DFT results

1. tetragonal MgNiGa (I4mm, no. 107): DFT-LDA (remark: doubtful: it includes the strain energy of another functional's geometry) formation energy per atom -0.30 eV/atom
2. Al2Si2P3Br3, free-standing 2D crystal: N12-SX calculated direct gap Eg,dir 3.493 eV
3. tetragonal Zr2CrAg (P4/mmm, no. 123), (001) in-plane biaxial strain of +2%, no out-of-plane cell relaxation: SevenNet-l3i5 (machine-learned potential) strain energy per atom 12.10 meV/atom, average in-plane stress (σxx + σyy)/2 (tensile > 0) 4.900 GPa
4. monoclinic AgCuO2 (P2_1/c, no. 14): vdW-DF3-opt1 mean atomic volume 11.5 Å3/atom [experiment: volume = 11.88 Å³/atom (diffraction)]
5. orthorhombic ordered AlP0.625As0.375 (Amm2, no. 38): r2SCAN meta-GGA (remark: doubtful) electron band mass 0.32 m0
6. tetragonal FePt6Ni (P4/mmm, no. 123), under biaxial strain of +4.5% in the (001) plane: GGA-PBEsol (remark: doubtful) strain energy per atom 42.08 meV/atom
7. C6H4ClNO2 (P-1): DFT-LDA calculated band gap 3.23 eV
8. orthorhombic Fr3RbAu4 (Pmmm, no. 47): r2SCAN meta-GGA a-axis lattice constant 4.290 Å, unit-cell edge length b 6.072 Å, c-axis lattice parameter 12.11 Å, crystallographic density Dx 8.123 g/cm³, mean distance to the closest neighbouring atom 3.660 Å
9. tetragonal RbMg4Bi3 (P4/mmm, no. 123): r2SCAN+D4 (remark: doubtful) static dielectric constant ε0 15.2
10. HgAsSb (P3m1), -1% biaxial strain in the (0001) plane: SevenNet-0+D3(BJ) (machine-learned potential) mean atomic volume 24.5 Å3/atom
11. rhombohedral ordered Mg0.8Zn0.2Te (R-3m, no. 166): vdW-DF formation energy per atom -0.74 eV/atom
12. orthorhombic TaW2C (Cmmm, no. 65): HSE06 hybrid DFT calculated band gap 0.00 eV